Simulation summary

We ran DFT (r2SCAN) on phosphorus oxynitride (PON) (Cc) and found that its atomic volume is 12 A^3/atom.

We ran DFT (r2SCAN) on pyrochlore yttrium hafnate and found that its atomic volume is 13 A^3/atom.

We ran r2SCAN+rVV10 on CsLaS2 (P-3m1) and found that its atomic volume is 33 A^3/atom.

When LiSiB (F-43m) is calculated with DFT (r2SCAN), the atomic volume is 10 A^3/atom.

We ran DFT (PBE) on AgAuCl4 (C2/c) and found that its atomic volume is 30 A^3/atom.

We ran hybrid DFT (HSE06) on Nowotny–Juza lithium zinc phosphide and found that its atomic volume is 16 A^3/atom. Measurements on it find a volume of 16.08 Å³/atom (diffraction).

We ran r2SCAN+rVV10 on potassium tetrafluoroferrate(III) (KFeF4) (P2_1/c) and found that its atomic volume is 14 A^3/atom. Experiment gives KFeF4 (Pmn21) a volume of 15.11 Å³/atom (diffraction).

When NaSrFeIrO6 (P2_1) is calculated with r2SCAN+U, the atomic volume is 12 A^3/atom.

When Na2CoBr4 (Cmmm) is calculated with r2SCAN+rVV10, the atomic volume is 27 A^3/atom.

We ran r2SCAN+rVV10 on chlorine trifluoride oxide (ClOF3) (I-4) and found that its atomic volume is 15 A^3/atom.

When Nb4GeAs3 (C2) is calculated with DFT (r2SCAN), the atomic volume is 18 A^3/atom.

We ran DFT (r2SCAN) on CrRe3B2 (Pmc2_1) and found that its atomic volume is 11 A^3/atom.

When zircon scandium vanadate is calculated with DFT (PBE), the atomic volume is 12 A^3/atom. Experimentally, ScVO4 (I41/amd) has a volume of 11.72 Å³/atom (diffraction).

When Zr5Ir6Ge6 (Im-3m) is calculated with DFT (PBE), the atomic volume is 17 A^3/atom.

We ran DFT (r2SCAN) on Cu4TiTe4 (Amm2) and found that its atomic volume is 24 A^3/atom.

When potassium difluorophosphate (KPO2F2) (P-4) is calculated with DFT (r2SCAN), the atomic volume is 15 A^3/atom. Measurements on KPO2F2 (Pnma) find a volume of 15.87 Å³/atom (diffraction).